Simulation summary

Calculations on GaAl3N4 (space group Pm) with r2SCAN meta-GGA yield a r2SCAN Boltzmann-transport lattice thermal conductivity κl along the best-conducting direction at room temperature of 174.74 W/m·K. Calculations on 6H-carborundum with r2SCAN meta-GGA yield a r2SCAN Boltzmann-transport lattice thermal conductivity κl along the best-conducting direction at room temperature of 420.67 W/m·K. Calculations on tetragonal platinum monosulfide (temperature: 300) with r2SCAN meta-GGA yield a r2SCAN Boltzmann-transport lattice thermal conductivity κl along the best-conducting direction at room temperature of 75.88 W/m·K, an average lattice thermal conductivity κL at room temperature without isotope scattering (Boltzmann transport equation, r2SCAN) of 78.87 W/m·K, a proportion of the scattering of heat-conducting phonons due to four-phonon processes at room temperature with the r²SCAN meta-GGA of 9 %, a phonon MFP at 50% of cumulative κL at room temperature from the Boltzmann transport equation with r2SCAN of 187.6 nm, a κL along a at room temperature (BTE, r2SCAN) of 75.88 W/m·K and a b-axis lattice thermal conductivity at room temperature from the Boltzmann transport equation with r2SCAN of 75.88 W/m·K. With r²SCAN+rVV10, we obtain for monoclinic Ag2ZnGeTe4 (space group No. 7) a r2SCAN Boltzmann-transport lattice thermal conductivity κl along the best-conducting direction at room temperature of 1.01 W/m·K. Calculations on trigonal Mg2Si2C2O3 (space group No. 164) (temperature: 300, grain: 20) with r2SCAN meta-GGA yield a r2SCAN Boltzmann-transport lattice thermal conductivity κl along the best-conducting direction at room temperature of 48.55 W/m·K, an average lattice thermal conductivity κL at room temperature without isotope scattering (Boltzmann transport equation, r2SCAN) of 46.44 W/m·K, a τ_4ph⁻¹/τ_tot⁻¹ for heat-carrying modes (r2SCAN-BTE, T = 300 K) of 10.0 %, a phonon MFP at 50% of cumulative κL at room temperature from the Boltzmann transport equation with r2SCAN of 32.2 nm, a κL along a at room temperature (BTE, r2SCAN) of 48.55 W/m·K and a b-axis lattice thermal conductivity at room temperature from the Boltzmann transport equation with r2SCAN of 48.55 W/m·K. Calculations on tetragonal GaGe2Si4As (space group No. 82) (temperature: 300) with r2SCAN meta-GGA yield a r2SCAN Boltzmann-transport lattice thermal conductivity κl along the best-conducting direction at room temperature of 86.31 W/m·K, an average lattice thermal conductivity κL at room temperature without isotope scattering (Boltzmann transport equation, r2SCAN) of 99.54 W/m·K, a τ_4ph⁻¹/τ_tot⁻¹ for heat-carrying modes (r2SCAN-BTE, T = 300 K) of 10.4 %, a phonon MFP at 50% of cumulative κL at room temperature from the Boltzmann transport equation with r2SCAN of 505.6 nm, a κL along a at room temperature (BTE, r2SCAN) of 86.31 W/m·K and a b-axis lattice thermal conductivity at room temperature from the Boltzmann transport equation with r2SCAN of 86.31 W/m·K. With r2SCAN meta-GGA, we obtain for Sn5TeS4 (space group Pnma) a r2SCAN Boltzmann-transport lattice thermal conductivity κl along the best-conducting direction at room temperature of 1.79 W/m·K, an average lattice thermal conductivity κL at room temperature without isotope scattering (Boltzmann transport equation, r2SCAN) of 1.17 W/m·K, a τ_4ph⁻¹/τ_tot⁻¹ for heat-carrying modes (r2SCAN-BTE, T = 300 K) of 9.2 %, a phonon MFP at 50% of cumulative κL at room temperature from the Boltzmann transport equation with r2SCAN of 19.9 nm, a κL along a at room temperature (BTE, r2SCAN) of 0.56 W/m·K and a b-axis lattice thermal conductivity at room temperature from the Boltzmann transport equation with r2SCAN of 1.79 W/m·K. With r2SCAN meta-GGA, we obtain for monoclinic AlWO4 (space group No. 12) (temperature: 300) a r2SCAN Boltzmann-transport lattice thermal conductivity κl along the best-conducting direction at room temperature of 45.93 W/m·K, an average lattice thermal conductivity κL at room temperature without isotope scattering (Boltzmann transport equation, r2SCAN) of 33.53 W/m·K, a τ_4ph⁻¹/τ_tot⁻¹ for heat-carrying modes (r2SCAN-BTE, T = 300 K) of 2.5 %, a phonon MFP at 50% of cumulative κL at room temperature from the Boltzmann transport equation with r2SCAN of 74.1 nm, a κL along a at room temperature (BTE, r2SCAN) of 25.49 W/m·K and a b-axis lattice thermal conductivity at room temperature from the Boltzmann transport equation with r2SCAN of 45.93 W/m·K. With r2SCAN meta-GGA, we obtain for AlTiSbO6 (space group P42nm) (temperature: 300) a r2SCAN Boltzmann-transport lattice thermal conductivity κl along the best-conducting direction at room temperature of 15.84 W/m·K, an average lattice thermal conductivity κL at room temperature without isotope scattering (Boltzmann transport equation, r2SCAN) of 15.44 W/m·K, a τ_4ph⁻¹/τ_tot⁻¹ for heat-carrying modes (r2SCAN-BTE, T = 300 K) of 3.0 %, a phonon MFP at 50% of cumulative κL at room temperature from the Boltzmann transport equation with r2SCAN of 63.6 nm, a κL along a at room temperature (BTE, r2SCAN) of 15.07 W/m·K and a b-axis lattice thermal conductivity at room temperature from the Boltzmann transport equation with r2SCAN of 15.07 W/m·K. With r²SCAN+rVV10, we obtain for trigonal BaCa2P2 (space group No. 164) a r2SCAN Boltzmann-transport lattice thermal conductivity κl along the best-conducting direction at room temperature of 4.54 W/m·K and a phonon thermal conductivity at 50 nm grain size normalized to the bulk value (r2SCAN with dispersion, 300 K) of 54 %. Calculations on calcite-type aluminium orthoborate (temperature: 300, grain: 20) with r2SCAN meta-GGA yield a r2SCAN Boltzmann-transport lattice thermal conductivity κl along the best-conducting direction at room temperature of 45.18 W/m·K, an average lattice thermal conductivity κL at room temperature without isotope scattering (Boltzmann transport equation, r2SCAN) of 44.94 W/m·K, a τ_4ph⁻¹/τ_tot⁻¹ for heat-carrying modes (r2SCAN-BTE, T = 300 K) of 3.3 %, a phonon MFP at 50% of cumulative κL at room temperature from the Boltzmann transport equation with r2SCAN of 36.4 nm, a κL along a at room temperature (BTE, r2SCAN) of 45.18 W/m·K and a b-axis lattice thermal conductivity at room temperature from the Boltzmann transport equation with r2SCAN of 45.18 W/m·K. Calculations on orthorhombic Zn2SiS2 (space group No. 44) (temperature: 300) with r2SCAN meta-GGA yield a r2SCAN Boltzmann-transport lattice thermal conductivity κl along the best-conducting direction at room temperature of 13.76 W/m·K, an average lattice thermal conductivity κL at room temperature without isotope scattering (Boltzmann transport equation, r2SCAN) of 13.00 W/m·K, a τ_4ph⁻¹/τ_tot⁻¹ for heat-carrying modes (r2SCAN-BTE, T = 300 K) of 9.6 %, a phonon MFP at 50% of cumulative κL at room temperature from the Boltzmann transport equation with r2SCAN of 249.0 nm, a κL along a at room temperature (BTE, r2SCAN) of 13.76 W/m·K and a b-axis lattice thermal conductivity at room temperature from the Boltzmann transport equation with r2SCAN of 11.01 W/m·K. Calculations on CsInSb4 (space group Pnma) (temperature: 300) with r²SCAN+rVV10 yield a r2SCAN Boltzmann-transport lattice thermal conductivity κl along the best-conducting direction at room temperature of 2.84 W/m·K, an average lattice thermal conductivity κL at room temperature without isotope scattering (Boltzmann transport equation, r2SCAN) of 1.40 W/m·K, a τ_4ph⁻¹/τ_tot⁻¹ for heat-carrying modes (r2SCAN-BTE, T = 300 K) of 14.0 %, a phonon MFP at 50% of cumulative κL at room temperature from the Boltzmann transport equation with r2SCAN of 15.8 nm, a κL along a at room temperature (BTE, r2SCAN) of 0.73 W/m·K and a b-axis lattice thermal conductivity at room temperature from the Boltzmann transport equation with r2SCAN of 2.84 W/m·K. With r2SCAN meta-GGA, we obtain for pyrochlore lutetium stannate (temperature: 300, grain: 20) a r2SCAN Boltzmann-transport lattice thermal conductivity κl along the best-conducting direction at room temperature of 2.30 W/m·K, an average lattice thermal conductivity κL at room temperature without isotope scattering (Boltzmann transport equation, r2SCAN) of 2.32 W/m·K, a τ_4ph⁻¹/τ_tot⁻¹ for heat-carrying modes (r2SCAN-BTE, T = 300 K) of 18.0 %, a phonon MFP at 50% of cumulative κL at room temperature from the Boltzmann transport equation with r2SCAN of 19.6 nm, a κL along a at room temperature (BTE, r2SCAN) of 2.30 W/m·K and a b-axis lattice thermal conductivity at room temperature from the Boltzmann transport equation with r2SCAN of 2.30 W/m·K. With r²SCAN+rVV10, we obtain for hexagonal InTe (indium(II) telluride) (space group No. 194) (temperature: 300) a r2SCAN Boltzmann-transport lattice thermal conductivity κl along the best-conducting direction at room temperature of 7.70 W/m·K, an average lattice thermal conductivity κL at room temperature without isotope scattering (Boltzmann transport equation, r2SCAN) of 5.66 W/m·K, a τ_4ph⁻¹/τ_tot⁻¹ for heat-carrying modes (r2SCAN-BTE, T = 300 K) of 18.3 %, a phonon MFP at 50% of cumulative κL at room temperature from the Boltzmann transport equation with r2SCAN of 104.5 nm, a κL along a at room temperature (BTE, r2SCAN) of 7.70 W/m·K and a b-axis lattice thermal conductivity at room temperature from the Boltzmann transport equation with r2SCAN of 7.70 W/m·K. When InTe (I4/mcm) is measured, the thermal conductivity is 1 W/(m K) (300 K). With r2SCAN meta-GGA, we obtain for monoclinic Ba2Y2O5 (space group No. 12) a r2SCAN Boltzmann-transport lattice thermal conductivity κl along the best-conducting direction at room temperature of 5.34 W/m·K. With r²SCAN+rVV10, we obtain for rhombohedral Ag3Au3Nb2Te8 (space group No. 160) (temperature: 300) a r2SCAN Boltzmann-transport lattice thermal conductivity κl along the best-conducting direction at room temperature of 1.99 W/m·K, an average lattice thermal conductivity κL at room temperature without isotope scattering (Boltzmann transport equation, r2SCAN) of 1.97 W/m·K, a τ_4ph⁻¹/τ_tot⁻¹ for heat-carrying modes (r2SCAN-BTE, T = 300 K) of 23.6 %, a phonon MFP at 50% of cumulative κL at room temperature from the Boltzmann transport equation with r2SCAN of 92.4 nm, a κL along a at room temperature (BTE, r2SCAN) of 1.95 W/m·K and a b-axis lattice thermal conductivity at room temperature from the Boltzmann transport equation with r2SCAN of 1.95 W/m·K. With r2SCAN meta-GGA, we obtain for In3O3N (space group R3m) (temperature: 300) a r2SCAN Boltzmann-transport lattice thermal conductivity κl along the best-conducting direction at room temperature of 4.71 W/m·K, an average lattice thermal conductivity κL at room temperature without isotope scattering (Boltzmann transport equation, r2SCAN) of 4.49 W/m·K, a τ_4ph⁻¹/τ_tot⁻¹ for heat-carrying modes (r2SCAN-BTE, T = 300 K) of 21.3 %, a phonon MFP at 50% of cumulative κL at room temperature from the Boltzmann transport equation with r2SCAN of 18.3 nm, a κL along a at room temperature (BTE, r2SCAN) of 4.71 W/m·K and a b-axis lattice thermal conductivity at room temperature from the Boltzmann transport equation with r2SCAN of 4.71 W/m·K. Calculations on tetragonal CuInSiTe4 (space group No. 82) (temperature: 300) with r2SCAN meta-GGA yield a r2SCAN Boltzmann-transport lattice thermal conductivity κl along the best-conducting direction at room temperature of 4.36 W/m·K, an average lattice thermal conductivity κL at room temperature without isotope scattering (Boltzmann transport equation, r2SCAN) of 4.01 W/m·K, a τ_4ph⁻¹/τ_tot⁻¹ for heat-carrying modes (r2SCAN-BTE, T = 300 K) of 8.8 %, a phonon MFP at 50% of cumulative κL at room temperature from the Boltzmann transport equation with r2SCAN of 70.9 nm, a κL along a at room temperature (BTE, r2SCAN) of 4.36 W/m·K and a b-axis lattice thermal conductivity at room temperature from the Boltzmann transport equation with r2SCAN of 4.36 W/m·K. With r²SCAN+rVV10, we obtain for Zr2Co2SnTe (space group I-42d) (temperature: 300) a r2SCAN Boltzmann-transport lattice thermal conductivity κl along the best-conducting direction at room temperature of 20.40 W/m·K, an average lattice thermal conductivity κL at room temperature without isotope scattering (Boltzmann transport equation, r2SCAN) of 20.77 W/m·K, a τ_4ph⁻¹/τ_tot⁻¹ for heat-carrying modes (r2SCAN-BTE, T = 300 K) of 4.0 %, a phonon MFP at 50% of cumulative κL at room temperature from the Boltzmann transport equation with r2SCAN of 42.6 nm, a κL along a at room temperature (BTE, r2SCAN) of 20.40 W/m·K and a b-axis lattice thermal conductivity at room temperature from the Boltzmann transport equation with r2SCAN of 20.40 W/m·K. Calculations on tetragonal CdF2 (cadmium(II) fluoride) (space group No. 136) (temperature: 300) with r2SCAN meta-GGA yield a r2SCAN Boltzmann-transport lattice thermal conductivity κl along the best-conducting direction at room temperature of 3.17 W/m·K, an average lattice thermal conductivity κL at room temperature without isotope scattering (Boltzmann transport equation, r2SCAN) of 2.74 W/m·K, a τ_4ph⁻¹/τ_tot⁻¹ for heat-carrying modes (r2SCAN-BTE, T = 300 K) of 23.8 %, a phonon MFP at 50% of cumulative κL at room temperature from the Boltzmann transport equation with r2SCAN of 5.7 nm, a κL along a at room temperature (BTE, r2SCAN) of 2.51 W/m·K and a b-axis lattice thermal conductivity at room temperature from the Boltzmann transport equation with r2SCAN of 2.51 W/m·K. Measurements on CdF2 (Fm-3m) find a thermal conductivity of 4.4 W/(m K) (300 K, steady-state longitudinal heat flow). Calculations on rhombohedral MgCN2 (magnesium carbodiimide) (space group No. 166) (temperature: 300) with r2SCAN meta-GGA yield a r2SCAN Boltzmann-transport lattice thermal conductivity κl along the best-conducting direction at room temperature of 28.41 W/m·K, an average lattice thermal conductivity κL at room temperature without isotope scattering (Boltzmann transport equation, r2SCAN) of 25.77 W/m·K, a τ_4ph⁻¹/τ_tot⁻¹ for heat-carrying modes (r2SCAN-BTE, T = 300 K) of 26.0 %, a phonon MFP at 50% of cumulative κL at room temperature from the Boltzmann transport equation with r2SCAN of 22.8 nm, a κL along a at room temperature (BTE, r2SCAN) of 23.08 W/m·K and a b-axis lattice thermal conductivity at room temperature from the Boltzmann transport equation with r2SCAN of 23.08 W/m·K. Calculations on LiHfZrIr2CuSn2 (space group R3m) (temperature: 300) with r²SCAN+rVV10 yield a r2SCAN Boltzmann-transport lattice thermal conductivity κl along the best-conducting direction at room temperature of 1.14 W/m·K, an average lattice thermal conductivity κL at room temperature without isotope scattering (Boltzmann transport equation, r2SCAN) of 1.12 W/m·K, a τ_4ph⁻¹/τ_tot⁻¹ for heat-carrying modes (r2SCAN-BTE, T = 300 K) of 32.0 %, a phonon MFP at 50% of cumulative κL at room temperature from the Boltzmann transport equation with r2SCAN of 6.6 nm, a κL along a at room temperature (BTE, r2SCAN) of 1.10 W/m·K and a b-axis lattice thermal conductivity at room temperature from the Boltzmann transport equation with r2SCAN of 1.10 W/m·K. With r2SCAN meta-GGA, we obtain for rhombohedral ZnGa3ON3 (space group No. 160) (temperature: 300, grain: 20) a r2SCAN Boltzmann-transport lattice thermal conductivity κl along the best-conducting direction at room temperature of 65.64 W/m·K, an average lattice thermal conductivity κL at room temperature without isotope scattering (Boltzmann transport equation, r2SCAN) of 65.23 W/m·K, a τ_4ph⁻¹/τ_tot⁻¹ for heat-carrying modes (r2SCAN-BTE, T = 300 K) of 6.5 %, a phonon MFP at 50% of cumulative κL at room temperature from the Boltzmann transport equation with r2SCAN of 119.2 nm, a κL along a at room temperature (BTE, r2SCAN) of 65.64 W/m·K and a b-axis lattice thermal conductivity at room temperature from the Boltzmann transport equation with r2SCAN of 65.64 W/m·K.